r2SCAN+D3(BJ) predicts that GeSiC (Ima2) has a DOS within ~0.2 eV of E_F of 0.360 states/eV per atom.
LDA gives 1T-NbTe2 a DOS within ~0.2 eV of E_F of 0.684 states/eV per atom and an average Fermi velocity of 4.221 10⁵ m/s.
SCAN gives Mg2NiGaO6 (R3) (at the lattice parameters of Mg2PtGaO6) (remark: doubtful: the average over energy may be far from the value at the Fermi level itself, and can even change the other way) a DOS within ~0.2 eV of E_F of 0.555 states/eV per atom.
OFR2 gives PtRh3Al4 (Im-3m) (at the lattice parameters of PtNi3Al4) a DOS within ~0.2 eV of E_F of 0.491 states/eV per atom.
LDA predicts that ThSi2-type YSi2 (I41/amd) (+3.6% equibiaxial strain in (001)) has a DOS within ~0.2 eV of E_F of 0.476 states/eV per atom and a ⟨σ_∥⟩ (tension positive) of 1.772 GPa.
BEEF-vdW gives UCuSb2 (P4/nmm) a DOS within ~0.2 eV of E_F of 1.398 states/eV per atom, an electron spin polarization in an energy window around E_F of 84.03 % and a largest local spin magnetic moment μ_spin of 2.480 μB.
r²SCAN predicts that Nb2AuC (P63/mmc) (+3% equibiaxial strain in (11-20)) has a DOS within ~0.2 eV of E_F of 0.515 states/eV per atom, a strain energy per atom of 26.42 meV/atom and a ⟨σ_∥⟩ (tension positive) of 9.257 GPa.
HLE17 gives LaYNi4Ga2 (P-6m2) (+3.6% biaxial strain in the (0001) plane) a DOS within ~0.2 eV of E_F of 0.708 states/eV per atom.
LDA gives VTiMoS6 (P3m1) a DOS within ~0.2 eV of E_F of 0.447 states/eV per atom, an electron spin polarization in an energy window around E_F of -6.42 % and a largest local spin magnetic moment μ_spin of 0.140 μB.
r²SCAN predicts that LaPtSnSi (Cmcm) has a DOS within ~0.2 eV of E_F of 0.332 states/eV per atom.
r²SCAN gives AgCu4NiIn2 (Pm) a DOS within ~0.2 eV of E_F of 0.367 states/eV per atom.
SG4 predicts that RhPd7 (Fm-3m) has a DOS within ~0.2 eV of E_F of 1.938 states/eV per atom, a Voigt–Reuss–Hill shear modulus of 68.44 GPa, a Hill Young's modulus E_H of 185.7 GPa, an elastic constant C11 of 270.2 GPa, an elastic constant C12 of 189.4 GPa and an elastic constant C44 of 97.42 GPa.
SCAN+rVV10 predicts that YPd5Al4 (P4/mmm) (-1.5% uniaxial strain along [100]) has a DOS within ~0.2 eV of E_F of 0.379 states/eV per atom.
HSE06 predicts that TaCo2 (Fd-3m) (-1.5% biaxial strain in the (001) plane) has a DOS within ~0.2 eV of E_F of 0.604 states/eV per atom, an electron spin polarization in an energy window around E_F of 41.18 % and a largest local spin magnetic moment μ_spin of 1.851 μB.
mBEEF gives Mo4IrRhCu2 (P4/mmm) a DOS within ~0.2 eV of E_F of 1.037 states/eV per atom.
r²SCAN gives Ta2Ir2Al (P4/mbm) (on the lattice of Ta2Co2Al) a DOS within ~0.2 eV of E_F of 0.462 states/eV per atom.
PBEsol predicts that YPd5Se (P4/mmm) (uniaxially strained by +3% along [001]) has a DOS within ~0.2 eV of E_F of 0.436 states/eV per atom, a strain energy per atom of 3.816 meV/atom and a stress along the uniaxial loading direction (positive for tension) of 2.778 GPa.
rSCAN predicts that FeAu (Pm-3m) (remark: not the ground state) has a DOS within ~0.2 eV of E_F of 1.393 states/eV per atom, an electron spin polarization in an energy window around E_F of -82.11 % and a largest local spin magnetic moment μ_spin of 3.188 μB. Experimentally, FeAu (P4/mmm) has an ordered moment of 2.5 μB (film, for Fe).
r²SCAN predicts that GaIn2AlN4 (I4/mmm) has a DOS within ~0.2 eV of E_F of 0.059 states/eV per atom.
SCAN predicts that L12 Pt3Ag (Pm-3m) (uniaxially strained by +0.5% along [110]) (remark: doubtful) has a DOS within ~0.2 eV of E_F of 0.861 states/eV per atom.
PBEsol predicts that TiNi2Al (Fm-3m) (-0.8% equibiaxial strain in (001)) has a DOS within ~0.2 eV of E_F of 0.850 states/eV per atom, an average Fermi velocity of 2.975 10⁵ m/s, a strain energy per atom of 1.054 meV/atom and a ⟨σ_∥⟩ (tension positive) of -1.423 GPa.
rev-vdW-DF2 predicts that ZrAl2 (P6222) (at the lattice parameters of ZrSi2) has a DOS within ~0.2 eV of E_F of 1.229 states/eV per atom.
PBEsol predicts that A15 Zr3Au (+1.5% equibiaxial strain in (111)) has a DOS within ~0.2 eV of E_F of 1.076 states/eV per atom and a ⟨σ_∥⟩ (tension positive) of 2.442 GPa.
mTASK predicts that Sr4Au3Sb (I4/mmm) has a DOS within ~0.2 eV of E_F of 0.466 states/eV per atom.
LDA gives ZrSnTe4 (Imm2) a DOS within ~0.2 eV of E_F of 0.335 states/eV per atom.
HSE06 gives Hf4WC2N3 (I4mm) a DOS within ~0.2 eV of E_F of 0.282 states/eV per atom.
MN15-L predicts that B8 AlP (-2.25% equibiaxial strain in (11-20)) has a DOS within ~0.2 eV of E_F of 0.067 states/eV per atom.
r²SCAN predicts that Nb2W4Mo3 (P-3m1) has a DOS within ~0.2 eV of E_F of 0.438 states/eV per atom.
PBEsol gives PbCrF6 (I4/mmm) (on the lattice of PbMoF6) a DOS within ~0.2 eV of E_F of 1.012 states/eV per atom, an electron spin polarization in an energy window around E_F of 100 %, a Voigt–Reuss–Hill shear modulus of 15.34 GPa, a Hill Young's modulus E_H of 40.49 GPa, a largest local spin magnetic moment μ_spin of 1.702 μB and a ν_H of 0.320.
LDA predicts that Cd2Hg3S2Te3 (Imm2) has a DOS within ~0.2 eV of E_F of 0.390 states/eV per atom.
PBEsol gives Pd5Mg (P-62m) a DOS within ~0.2 eV of E_F of 1.238 states/eV per atom, a Voigt–Reuss–Hill shear modulus of 53.59 GPa, a Hill Young's modulus E_H of 145.2 GPa, an elastic constant C11 of 243.1 GPa, an elastic constant C12 of 137.4 GPa and an elastic constant C13 of 119.2 GPa.
PBEsol predicts that TaRu2P2 (P-3m1) (at the lattice parameters of TaNi2P2) has a DOS within ~0.2 eV of E_F of 0.628 states/eV per atom.